First-principles data

| crystal | space group | case | method | remark | result | experiment |
|---|---|---|---|---|---|---|
| Sr2ZrO4 | Pbam, orthorhombic | Al_{Zr} center | r2SCAN with HSE06 band edges | further charges may be stable | ε(-1/+1) − E_v 1.03 eV; E_c − ε(-1/+1) 4.08 eV | - |
| Zn2Sn2As3P | C2, monoclinic | - | r2SCAN+rVV10 | - | distance to the convex hull 2 meV/atom; cohesion energy 3.13 eV per atom; crystallographic density D_x 5.34 g/cm3; ΔH_f (incl. SOC) -0.250 eV per atom | - |
| InGeTe3 | P-31m, trigonal | F_{Te} center, under the most favorable growth conditions for the defect | r2SCAN+rVV10 with HSE06 band edges | - | ΔE_f(q = +1) with the Fermi energy at the VBM 0.40 eV; ΔE_f(q = -1) with the Fermi energy at the VBM 1.65 eV | - |
| AgBiP2S6 | P-1, triclinic | - | r2SCAN+rVV10 with HSE06 band edges | - | p-type doping limit above the VBM 0.38 eV; n-type doping limit below the CBM 0.34 eV | - |
| chalcopyrite InAlAs2 | I-42d, tetragonal | As_{In} center | DD-RSH-CAM | - | ε(+1/+2) − E_v 0.49 eV; E_c − ε(+1/+2) 1.31 eV; ε(0/+1) − E_v 0.89 eV; E_c − ε(0/+1) 0.90 eV | - |
| Ag2ZnZr2F14 | C2/m | (100) surface, ending in F (out of AgF3) over AgF2 (out of AgF3) and Zr, from the bulk band edges | DFT (r2SCAN) | - | ionisation energy 8.4 eV | - |
| m-HfO2 | - | C_{O}–Cu_{i} center | hybrid DFT (HSE06) | C_O–Cu_i(+7) may not be converged; the host may rearrange around C_O(+6); C_O(+6) may not be converged; a level of C_O–Cu_i may be missing | complex binding energy (energy released on pairing) for Fermi level at the host's own trapped hole's level -3.13 eV | - |
| HfZrO4 | Pc, monoclinic | V_{O}–H_{i} center, ordered alloy | DFT (r2SCAN) | the atom fills the vacancy | ε(+1/+3) − E_v 1.65 eV; ε(-1/+1) − E_v 4.09 eV | - |
| CaSc2O4 | Cmcm, orthorhombic | V_{Ca} center | r2SCAN with HSE06 band edges | - | emission FWHM at 300 K for electron capture in charge state -1 0.68 eV | - |
| FeIr2 | Cmcm, orthorhombic | (021) slab, Fe termination above Ir | DFT (r2SCAN) | - | electron work function 4.4 eV | - |
| Sc2Mo3O12 | Pbcn, orthorhombic | vanadium atom occupying a scandium lattice site | r2SCAN with HSE06 band edges | further charges may be stable | zero-phonon transition energy for hole capture by the q = 0 defect 2.79 eV; structural relaxation energy after a defect of charge 0 captures a hole 0.76 eV; mean phonon energy ħω for hole capture at q = 0 99 meV; HR factor S, lower limit (h⁺ capture, charge state 0) 7.7; crossing-point barrier for nonradiative multiphonon hole capture by the center in charge state 0 1.35 eV; peak photon energy emitted if hole capture by the 0 charge state is radiative 2.03 eV | - |
| Cd2SnSiAs4 | I-4, tetragonal | Co_{Sn} center | r2SCAN+rVV10 with HSE06 band edges | - | zero-phonon line (ZPL) for electron capture at q = 0 0.56 eV; d_FC (electron capture, initial charge state 0) 0.10 eV; peak photon energy emitted if electron capture by the 0 charge state is radiative 0.46 eV; emission FWHM at 300 K for electron capture in charge state 0 0.17 eV | - |
| Ag9GaS6 | P1, triclinic | - | DFT (r2SCAN) | - | distance between the nearest gallium and sulfur atoms 2.26 Å; distance between the nearest silver and sulfur atoms 2.47 Å | - |
| K2Cd(SeO3)2 | R-3m, rhombohedral | Cd_{i} center | hybrid DFT (HSE06) | further charges may be stable | ε(0/+2) − E_v 3.26 eV; E_c − ε(0/+2) 2.21 eV | - |
| Al0.969B0.031P | F-43m, cubic | random mixed crystal | DFT (r2SCAN) | - | mixing energy 20.8 meV/atom; regular-solution coefficient of the mixing energy 1.397 eV per shared site; crystallographic density D_x 2.36 g/cm3; relative excess volume V^E/V_Vegard 0.0 % | - |
| Si2ON2 | Cmc21, orthorhombic | Mg_{Si} center | r2SCAN with HSE06 band edges | - | zero-phonon line (ZPL) for electron capture at q = -1 4.09 eV; d_FC (electron capture, initial charge state -1) 1.03 eV; mean energy of the phonons coupled to electron capture by a center of charge -1 96 meV; lower bound on the electron–phonon coupling strength (Huang–Rhys S) for electron capture at defect charge -1 10.8; classical activation energy for non-radiative electron capture by a centre of charge -1 2.26 eV; peak photon energy emitted if electron capture by the -1 charge state is radiative 3.06 eV | - |
| beta-Li3PO4 | Pmn21, orthorhombic | S_{O} center, 4b site (0.21, 0.69, 0.4), under growth conditions most favorable to the defect | r2SCAN with HSE06 band edges | - | energy of defect formation with the Fermi level at the gap centre 0.99 eV | - |
| MgHgSe2 | P-4m2, tetragonal | F_{Se} center, under the most favorable growth conditions for the defect | r2SCAN+rVV10 with HSE06 band edges | - | energy of defect formation with the Fermi level at the gap centre 0.85 eV | - |
| SrRh2O4 | Pmmn, orthorhombic | (011) slab, half a plane of O termination above Sr, 2 O and 4 Rh, from the bulk band edges | hybrid DFT (HSE06) | - | electron affinity 1.8 eV | - |
| Cu2ZnSiTeS3 | Cm, monoclinic | Ni_{Zn} center | hybrid DFT (HSE06) | - | ε(-1/0) − E_v 0.80 eV; E_c − ε(-1/0) 1.04 eV | - |
| K3Cd2SbO6 | C2/m, monoclinic | N_{O} center, 4i site at (0.27, 0, 0.69), under the growth conditions most favorable for the defect | r2SCAN with HSE06 band edges | - | ΔE_f(q = +1) with the Fermi energy at the VBM 2.14 eV; ΔE_f(q = 0) with the Fermi energy at the VBM 3.30 eV; ΔE_f(q = -1) with the Fermi energy at the VBM 5.41 eV | - |
| GeS | P4/nmm, tetragonal | (103) slab, S termination above Ge, from the bulk band edges | hybrid DFT (HSE06) | - | ionisation energy 4.8 eV | GeS (orthorhombic (GeS-type, Pnma)): ionisation energy 5.7 eV (photoemission) |
| AgAl3As2Se2 | P-4m2 | V on Al's site, site 2f at 0.5 0.5 0.26 | r2SCAN with HSE06 band edges | further charges may be stable | zero-phonon transition energy for hole capture by the q = -1 defect 1.40 eV; structural relaxation energy after a defect of charge -1 captures a hole 0.25 eV; mean phonon energy ħω for hole capture at q = -1 28 meV; HR factor S, lower limit (h⁺ capture, charge state -1) 9.3; crossing-point barrier for nonradiative multiphonon hole capture by the center in charge state -1 1.28 eV; peak photon energy emitted if hole capture by the -1 charge state is radiative 1.14 eV | - |
| BaCa2(CO3)2F2 | Cmcm | (100) surface, ending in BaF2 over CaO, from the bulk band edges | hybrid DFT (HSE06) | - | electron affinity -0.4 eV | - |